crystal & space group & system & functional & remark & result & experimental value \\
\hline
ordered Hg$_{0.5}$Zn$_{0.5}$S$_{0.75}$Se$_{0.25}$ & P3m1, #156 & - & PBEsol & - & Voigt–Reuss–Hill shear modulus 21.51 GPa; E$_{Hill}$ 58.05 GPa; elastic modulus C$_{11}$ 89.55 GPa; elastic modulus C$_{12}$ 49.85 GPa; elastic modulus C$_{13}$ 45.43 GPa & - \\
Al$_{5}$CoMoTi & P4/mmm, #123 & - & SevenNet-l3i5 (machine-learned potential) & - & lowest optical-branch frequency at the BZ center (negative for an imaginary mode) -42.80 1/cm & - \\
ScAl2 & Fd-3m & on the lattice of ErAl2 & PBE & doubtful & electronic DOS in a window of about ±0.2 eV centered on the Fermi energy 0.633 states/eV per atom & - \\
MgCa$_{3}$F$_{8}$ & Cmmm, #65 & -3% biaxial strain parallel to (010) & PET-MAD-S 1.6+D3(BJ) (machine-learned potential) & - & cell volume per atom 11.9 Å^3/atom & - \\
CdB$_{2}$CSi & Ima2, #46 & at 9 GPa & PBE & - & electronic DOS in a window of about ±0.2 eV centered on the Fermi energy 0.152 states/eV per atom & - \\
B2 AlRu & - & under uniaxial strain of -1.6% in the [001] direction & PBE & - & electronic DOS in a window of about ±0.2 eV centered on the Fermi energy 0.797 states/eV per atom; average v$_{F}$ 5.535 10⁵ m/s; total energy per atom referenced to zero strain 2.526 meV atom⁻¹; uniaxial stress (tension positive) -3.792 GPa & - \\
ordered Hf$_{0.25}$Ti$_{0.75}$O$_{2}$ & Immm, #71 & +0.75% biaxial strain parallel to (001) & HSE06 & - & theoretical band gap E$_{g}$ 3.49 eV & - \\
CdMgSSe & P3m1 & +1.5% uniaxial strain along [1-100] & r2SCAN & - & theoretical band gap E$_{g}$ 1.65 eV & - \\
h-BN & - & - & rev-vdW-DF2 & - & cell volume per atom 9.0 Å^3/atom & volume 9.04 Å³/atom (diffraction) \\
NbTi$_{5}$ & Pmmm, #47 & - & optB88-vdW & - & cell volume per atom 17.3 Å^3/atom & - \\
Sc5InN6 & P4/mmm & - & PBEsol & - & lowest optical-branch frequency at the BZ center (negative for an imaginary mode) 104.8 1/cm & - \\
Sn3PtS7Se & R3m & - & PBEsol & - & elastic modulus C$_{13}$ 21.59 GPa; elastic modulus C$_{33}$ 103.8 GPa; elastic modulus C$_{44}$ 27.24 GPa; Poisson's ratio (Hill) 0.230; longitudinal sound speed in the polycrystalline material 3.912 km s⁻¹; transverse elastic wave velocity in the polycrystal 2.316 km s⁻¹ & - \\